Simulation summary

Task: estimate the r²SCAN result for Y2Pt4Ga3Si in P-4m2.
Answer: atomic volume 18.0 A^3/atom

Q: What does r²SCAN give for MgZr$_{3}$Ir$_{4}$ intermetallic in No. 166?
A: The atomic volume is 17.3 A^3/atom.

Task: estimate the r²SCAN result for KVTeO5 in P21/c.
Answer: atomic volume 15.4 A^3/atom
Experiment gives it a volume of 15.41 Å³/atom (293 K, diffraction).

Q: What does r²SCAN+rVV10 give for C$_{4}$H$_{9}$ClO$_{2}$S in No. 14?
A: The atomic volume is 10.0 A^3/atom.
In the lab, it shows a volume of 10.38 Å³/atom (130 K, diffraction).

Task: estimate the r²SCAN result for Ti$_{2}$W$_{7}$ intermetallic in No. 164.
Answer: atomic volume 15.8 A^3/atom

Q: What does r²SCAN give for KBrO$_{2}$F$_{2}$ in No. 63?
A: The atomic volume is 19.8 A^3/atom.

Q: What does r²SCAN give for HfGeSi in No. 63?
A: The atomic volume is 17.0 A^3/atom.

Q: What does r²SCAN+rVV10 give for potassium lithium titanium telluride (KLiTiTe$_{3}$) in No. 11?
A: The atomic volume is 28.9 A^3/atom.